DFT results

LaRu2FeO6 [R3], biaxially strained by -1.2% in the (0001) plane / DFT (PBEsol) (remark: doubtful) / energy relative to the unstrained cell: 2.280 meV/atom / mean in-plane stress, positive in tension: -2.594 GPa
C12H14N4O2 [P2_1/c], at 6 GPa / rVV10 / mean electron effective mass: 1.80 electron masses
Cr3Fe2Co2 [Cm] / DFT (PBEsol) / volume: 10.8 Å³ per atom
Mo2WPt6Cu3 [Cmmm] / r2SCAN+SOC / calculated band gap: 0.00 eV
Ga3Al3P4N2 [P3m1], -1.2% biaxial strain in the (11-20) plane / PET-OMat-S+D3(BJ) (machine-learned potential) / volume: 16.5 Å³ per atom
ZrSnPtS6 [P3m1] / optPBE-vdW (remark: doubtful: it includes the strain energy of another functional's geometry) / formation energy: -0.89 eV per atom
BeCd3Se2Te2 [Pmm2] / DFT (PBEsol) / elastic Debye temperature: 196.4 K
C6HBr2N3O6 [C2], at 4.5 GPa / PBEsol+D3 / volume: 11.4 Å³ per atom [experimental value: C6HBr2N3O6 (C2) at ambient pressure: volume 14.61 Å³/atom (296 K, diffraction)]